First-principles data

compound; space group; system; method; remark; result; expt.
Pt₃Ni₃Al₂; Pmmm; -; PET-OMat-S (machine-learned potential); -; K0 199 GPa; -
Hf₂Ta₃N₅; R3̄m; -; LAK; doubtful: it includes the strain energy of another functional's geometry; E_form -1.19 eV atom⁻¹; -
Cr₆Cu₂CN; Fm3̄m; +3.6% biaxial strain in the (111) plane, other dimensions held; DFT (PBEsol); -; "density of states N(E) averaged over approximately EF ± 0.2 eV 1.446 states/eV per atom; strain energy 44.48 meV atom⁻¹; half-trace of the in-plane stress tensor (compression negative) 17.10 GPa"; -
Fe₃Pt₂Ni₃; Pmmm; -; DFT (PBEsol); -; "lattice parameter a 3.633 Å; b 3.665 Å; cell length c 7.230 Å; density ρ 12.66 g cm⁻³; mean nearest-neighbour (NN) spacing 2.561 Å; shortest Pt–neighbor distance in the first coordination shell 2.556 Å"; -
Zn4S2SeTe; Pmm2; -3% biaxial strain in the (010) plane; DFT (PBEsol); doubtful; static k value 10.1; -
trigonal Se; -; +1.2% biaxial strain in the (11-20) plane; r²SCAN+rVV10; -; calculated energy band gap 0.96 eV; unstrained Se (grey (trigonal), P3121): band gap 1.8 eV
ZnHgTe₂; R3m; +1% biaxial strain in the (0001) plane; DFT (PBE); -; minimum optical phonon frequency ω_min at the Γ point (imaginary modes negative) 28.20 cm^-1; -
AuSb₃; P4/mmm; on the lattice of AuBi3; DFT (PBEsol); doubtful; "density of states N(E) averaged over approximately EF ± 0.2 eV 0.524 states/eV per atom; average Fermi velocity 9.627 10⁵ m/s"; -
Ag; R3̄m; at 2 GPa; optB88-vdW; -; cell volume per atom 17.7 Å^3/atom; Ag (Fm-3m) at ambient pressure: volume 17.05 Å³/atom (293 K, diffraction)
NbW₄MoC₆; P6̄m2; -3% biaxial strain in the (0001) plane, other dimensions held; DFT (PBEsol); -; "density of states N(E) averaged over approximately EF ± 0.4 eV 0.243 states/eV per atom; strain energy 57.99 meV atom⁻¹; half-trace of the in-plane stress tensor (compression negative) -31.48 GPa"; -
MnFePtCo9; P3m1; -; DFT (PBE); -; "lattice parameter a 5.081 Å; cell length c 6.230 Å; density ρ 9.968 g cm⁻³; mean nearest-neighbour (NN) spacing 2.512 Å; shortest Pt–neighbor distance in the first coordination shell 2.541 Å; distance from platinum to the furthest atom in its first coordination sphere 2.567 Å"; -
CsCl-type CaCd; -; -; MACE-MPA-0 (machine-learned potential); -; cell volume per atom 28.6 Å^3/atom; -
HfSi3C4; P3m1; -; GFN1-xTB (tight binding); doubtful; CBM effective mass 3.33 m_e; -
monoclinic ZrO₂; P2₁/c; +1.5% biaxial strain in the (001) plane; HSE06@PBE; -; calculated energy band gap 5.53 eV; unstrained ZrO2 (P21/c): band gap 5.5 eV
HfTiO₄; I4̄m2; -0.75% biaxial strain in the (001) plane; PET-MAD-S 1.6 (machine-learned potential); -; cell volume per atom 12.6 Å^3/atom; -
HfSn₂S₅Se; -; 2D slab, -1.5% biaxial strain in its plane; DFT (PBEsol); -; calculated lowest direct band-gap energy E_dir 1.230 eV; -
TaNbC₂; C2/m; -; MACE-MPA-0 (machine-learned potential); -; cell volume per atom 11.3 Å^3/atom; -
TiW2NbO8; Pmmm; +3% uniaxial strain along [010]; DFT (PBE); -; cell volume per atom 11.6 Å^3/atom; -
CoAgNi; P3m1; -1.5% uniaxial strain along [0001]; vdW-DF; doubtful; "density of states N(E) averaged over approximately EF ± 0.4 eV 1.203 states/eV per atom; largest atomic spin magnetic moment 1.751 μ_B; strain energy 1.746 meV atom⁻¹; axial stress under uniaxial loading (tensile positive) -2.590 GPa"; -
LuNi₂B₂C; I4/mmm; +1.5% uniaxial strain along [110], other dimensions held; DFT (PBEsol); -; calculated energy band gap 0.00 eV; unstrained LuNi2B2C (I4/mmm): band gap 0 eV (a metal, no gap)
Hf₂ZrNbO₈; P4̄m2; +1% biaxial strain in the (110) plane; DFT (PBEsol); -; perpendicular strain ε⊥ along the (110) normal -0.495 %; -
Re; P6₃/mmc; -; DFT (PBEsol); -; minimum optical phonon frequency ω_min at the Γ point (imaginary modes negative) 86.51 cm^-1; -
CdCl2; -; sheet, +1.6% biaxial strain in its plane; LAK; -; ionization potential (IP) 8.62 eV; -
HfWO₄; P4/mmm; +2% biaxial strain in the (110) plane; PET-MAD-S 1.6 (machine-learned potential); -; cell volume per atom 10.6 Å^3/atom; -
HfTaGe₂; P4/mmm; -; rSCAN; doubtful: it includes the strain energy of another functional's geometry; E_form -0.31 eV atom⁻¹; -
wurtzite CdTe; P63mc; -; DFT (LDA); without LO-TO splitting; maximum zone-center phonon frequency (no LO-TO splitting) 151 cm^-1; CdTe (F-43m): highest zone-centre phonon 141 cm⁻¹ (Raman scattering)
HfTlAlAs₂; P4̄m2; -; DFT (PBEsol); -; "lattice parameter a 4.056 Å; cell length c 7.915 Å; density ρ 7.137 g cm⁻³; mean nearest-neighbour (NN) spacing 2.724 Å"; -
MnNbI6; P-31m; -; rev-vdW-DF2; -; largest atomic spin magnetic moment 4.054 μ_B; -
MnRu₂NiAl₄; Cmmm; -; SevenNet-l3i5 (machine-learned potential); -; E_form -0.60 eV atom⁻¹; -
HfZrMo₄N₆; P3m1; -0.8% biaxial strain in the (0001) plane; DFT (PBE); -; "lattice parameter a 2.905 Å; cell length c 17.42 Å; density ρ 9.620 g cm⁻³; mean nearest-neighbour (NN) spacing 2.197 Å; shortest Mo–neighbor distance in the first coordination shell 2.166 Å; distance from molybdenum to the furthest atom in its first coordination sphere 2.208 Å"; -
Ga₄ISe₂S; Cm; -; PET-MAD-S 1.6 (machine-learned potential); -; E_form -0.37 eV atom⁻¹; -
SrCaO₂; P6̄m2; -; GW (G₀W₀@PBE); -; calculated lowest direct band-gap energy E_dir 4.856 eV; -